Task: estimate the HSE result for NaLiS (space group P4/nmm).
Answer: theoretical energy gap 4.20 eV

Task: estimate the r2SCAN+rVV10 result for PbPdSi(P2O7)2 (space group P2_1/m).
Answer: theoretical energy gap 2.35 eV

Q: What does HSE give for Ba2GeS4 (space group Pnma)?
A: The theoretical energy gap is 3.37 eV.

Task: estimate the HSE result for Ti3Sn4Ge2F24 (space group P2_1/c).
Answer: theoretical energy gap 4.01 eV

Task: estimate the r²SCAN result for SrAg2S2 (space group P-3m1).
Answer: theoretical energy gap 1.26 eV

When Ba2YTaO6 (Fm-3m) is measured, the band gap is 4.6 eV (powder, diffuse reflectance).
Task: estimate the DD-r2SCANH with spin-orbit coupling result for tetragonal Ba2YTaO6.
Answer: theoretical energy gap 5.98 eV

Task: estimate the GGA-PBEsol result for Cs2Li5P2 (space group P-3m1).
Answer: theoretical energy gap 0.00 eV

Q: What does r²SCAN give for Mg3Cu2Sn3 (space group P3m1)?
A: The theoretical energy gap is 0.00 eV.